Simulation summary

## tetragonal La$_{2}$Co$_{3}$RuGe$_{4}$ (space group P$\bar{4}$m2)
GGA-PBEsol results
remark: without LO-TO splitting
ω$_{max}$(Γ): 306 cm^-1

## monoclinic Pd$_{3}$Co$_{4}$Ni (space group Pm)
MACE-MPA-0 (machine-learned potential) results
remark: without LO-TO splitting
ω$_{max}$(Γ): 252 cm^-1

## triclinic C$_{16}$H$_{8}$N$_{2}$ (space group P$\bar{1}$)
HSE06+D3(BJ) results
remark: doubtful: the cell isn't fully relaxed; without LO-TO splitting
ω$_{max}$(Γ): 3235 cm^-1

## tetragonal silver indium diselenide (AgInSe$_{2}$) (space group P4$_{2}$/m)
GGA-PBEsol results
remark: doubtful: it relaxed to a cell whose proportions differ from the given one's by over 8%; without LO-TO splitting
ω$_{max}$(Γ): 246 cm^-1
measured: AgInSe2 (I-42d): highest zone-centre phonon = 219 cm⁻¹ (single crystal, polarised far-infrared reflectivity at room temperature)